DFT results

According to GGA-PBE, spinel Cr₂ZnS₄ (space group Fd3̄m) has a net moment of 0.9 μB/atom. Measurements on it find a saturation moment per atom of 0.8571 μB (single crystal, in a saturating field, 1.5 K, pulsed-field magnetisation).
According to DFT-LDA, VS₂ (space group Pnnm) has a net moment of 0.2 μB/atom.
At the DFT-LDA level, CuCl₂ (space group Pnnm) (under biaxial strain of -2% in the (010) plane) shows a net moment of 0.0 μB/atom.
At the r²SCAN level, TaTiBa₂O₆ (space group P4/mmm) shows a net moment of 0.1 μB/atom.
According to r²SCAN, stannite Cu2MnSnSe4 (space group I-42m) has a net moment of 0.6 μB/atom.
According to GGA-PBEsol, Fe₃Ru₃La₂Si₄ (space group P2/m) has a net moment of 0.3 μB/atom.
According to r²SCAN, NaSrV2O6 (space group P4/mmm) has a net moment of 0.1 μB/atom.
According to GGA-PBEsol, CuMnO2 (space group C2/m) (-0.75% uniaxial strain along [010]) has a net moment of 1.0 μB/atom.